Calculated properties

Within GFN1-xTB (tight binding), GeSi5 in I-4m2 ((110) biaxial strain, ε = -1.5%) is found to have a lowest zone-center optical phonon frequency (negative if imaginary) of 93.16 cm^-1.
HgCdTe2 in P-4m2 (+2% strain applied along the [100] axis) was studied in PBEsol (remark: doubtful: the gap is so narrow that the bands may be crossed or inverted), where its computed bandgap equals 0.02 eV.
vanadium nitride (VN) in P63/mmc (biaxially strained by -3% in the (0001) plane, cell otherwise fixed) was studied in rSCAN, where its DOS near EF (about ±0.2 eV) equals 0.358 states/eV per atom and its average Fermi velocity equals 3.108 10⁵ m/s.
Within r2SCAN+rVV10, Ge2HfTiO6 in Fm-3m is found to have a computed smallest direct gap of 2.049 eV.
Within LDA, ScInN2 in P4/mmm is found to have a heat of formation of -1.14 eV per atom.
Within MACE-MPA-0 (machine-learned potential), InGe2TaO6 in P4/mmm is found to have a lowest zone-center optical phonon frequency (negative if imaginary) of -292.4 cm^-1.
Within PBEsol, La3ScO6 in Pm (remark: doubtful: it relaxed to a cell whose proportions differ from the given one's by over 8%) is found to have a heat of formation of -3.52 eV per atom.
Within SevenNet-0 (machine-learned potential), ZrHfPb2O6 in Pmm2 is found to have a volume of 14.9 Å^3/atom.
Experimentally, unstrained NiWO4 (P2/c) has an ordered moment of 2.25 μB (single crystal, for Ni, single-crystal neutron diffraction). Within PBE, NiWO4 in P2/c (-0.75% biaxial strain in the (001) plane) is found to have a largest local spin magnetic moment μ_spin of 1.548 μB, a strain energy Es of 1.209 meV/atom and a direction-averaged in-plane stress σip (positive for tension) of -2.063 GPa.
NiPtCoMn in Pmmm was studied in PBEsol, where its mean NN distance equals 2.547 Å, its unit-cell parameter a equals 3.587 Å, its b lattice parameter equals 3.616 Å, its length of lattice vector c equals 3.678 Å and its average distance from the Mn site to its 12 nearest neighbors equals 2.565 Å.
Within PBE, B2 MgAu in Pm-3m is found to have a DOS near EF (about ±0.2 eV) of 0.271 states/eV per atom and an average Fermi velocity of 13.05 10⁵ m/s.
Sn2BiNaO6 in R3 (under an applied pressure of 4 GPa) was studied in HSEsol, where its computed bandgap equals 3.57 eV.
Within PBE, Co2Mg in P63/mmc (spins antiparallel between neighbouring (11-20) planes) (remark: doubtful: it includes the strain energy of another functional's geometry) is found to have an energy difference ΔE relative to the calculation started from ferromagnetic (FM) order of 62.02 meV per Co atom.
Within optB88-vdW, Sb2Te2ClI in P3m1 is found to have an average electron effective mass of 0.21 m_0.
Within HSE06@PBE, Si3Sn in P-4m2 is found to have a computed bandgap of 0.77 eV.
When unstrained CdIn2Te4 (I-4) is measured, the electron mass is 0.15 m_e (approximate, thermoelectric power). Within PBE, defect chalcopyrite cadmium indium telluride in I-4 (-0.8% strain applied along the [001] axis) is found to have an average electron effective mass of 0.09 m_0.
HgNa2O2 in I4/mmm was studied in GW (G0W0@PBEsol), where its computed smallest direct gap equals 3.628 eV.
Within PBEsol, PbCdCs2Br6 in P4/mmm ((100) biaxial strain, ε = -1.5%) is found to have a strain energy Es of 3.350 meV/atom and a direction-averaged in-plane stress σip (positive for tension) of -0.968 GPa.
Within SevenNet-0 (machine-learned potential), HZO (HfZrO4) in I41/a is found to have a heat of formation of -3.44 eV per atom.
HfZrNbN3 in P-3m1 (P-3m1 order with 33% unlike pairs) was studied in PET-OMat-S (machine-learned potential), where its G_VRH equals 123.8 GPa, its isotropic Young's modulus in the Voigt–Reuss–Hill (VRH) scheme equals 319.8 GPa, its highest Gamma-point phonon wavenumber of the calculated cell equals 527.5 cm^-1, its E − E(P3m1 ordering) equals -3.753 meV/atom, its ν_VRH equals 0.291 and its polycrystalline longitudinal sound velocity equals 6.600 km/s.
TiCdCu2Se4 in I-42m was studied in SevenNet-l3i5 (machine-learned potential), where its elastic tensor component C44 equals 18.63 GPa, its ν_VRH equals 0.383, its polycrystalline longitudinal sound velocity equals 3.811 km/s, its aggregate shear-wave velocity VS equals 1.659 km/s and its Debye characteristic temperature from elastic data equals 192.8 K.
CuHf in Pm-3m was studied in PET-OMAD-S (machine-learned potential), where its Debye characteristic temperature from elastic data equals 212.7 K.
Co3Rh in P-6m2 was studied in PBEsol, where its heat of formation equals 0.06 eV per atom.
Within LDA, InSc2Y3N6 in P2/m is found to have a computed bandgap of 0.47 eV.
Within PBE, Mg2Cl3Br in P-6m2 (remark: without LO-TO splitting) is found to have a maximum zone-center phonon frequency (no LO-TO splitting) of 330 cm^-1.
Within PBE, a 2D slab of Bi3SbTe6 (uniaxial ε = -1.2% along the shortest lattice translation) is found to have an EA of 4.40 eV.
Within PBEsol, Sc2PCl3 in P4/mmm (-1.5% strain applied along the [110] axis) is found to have a mean strain normal to the load axis of 0.343 %.
Pt7Li in Fm-3m was studied in RPBE, where its DOS near EF (about ±0.2 eV) equals 1.212 states/eV per atom.
Within r2SCAN+D3(BJ), demicheleite-(Cl) (bismuth sulfochloride) ((001) biaxial strain, ε = -0.5%) is found to have a hole effective mass mh* harmonically averaged over directions of 0.791 m_0, a strain energy Es of 0.173 meV/atom and a direction-averaged in-plane stress σip (positive for tension) of -0.191 GPa.
Within GLLB-SC, GeSi2N4 in Cc (+0.5% biaxial strain in the (010) plane) is found to have a computed bandgap of 4.79 eV.
Within HSE06@PBE, Zn2HgCd3Se6 in P3m1 ((0001) biaxial strain, ε = -0.75%) is found to have a computed bandgap of 0.92 eV.
In the lab, Ti (P63/mmc) shows a C44 of 47 GPa (hexagonal, single crystal, 298 K), a Poisson's ratio of 0.32 (α hcp), a longitudinal speed of sound of 6070 m/s (298 K), a transverse speed of sound of 3.125 km/s (polycrystal, 295 K) and a Debye temperature of 430 K (approximate). Within GFN1-xTB (tight binding), alpha-Ti in P63/mmc is found to have an elastic tensor component C44 of 46.86 GPa, a ν_VRH of 0.337, a polycrystalline longitudinal sound velocity of 7.231 km/s, an aggregate shear-wave velocity VS of 3.587 km/s and a Debye characteristic temperature from elastic data of 454.9 K.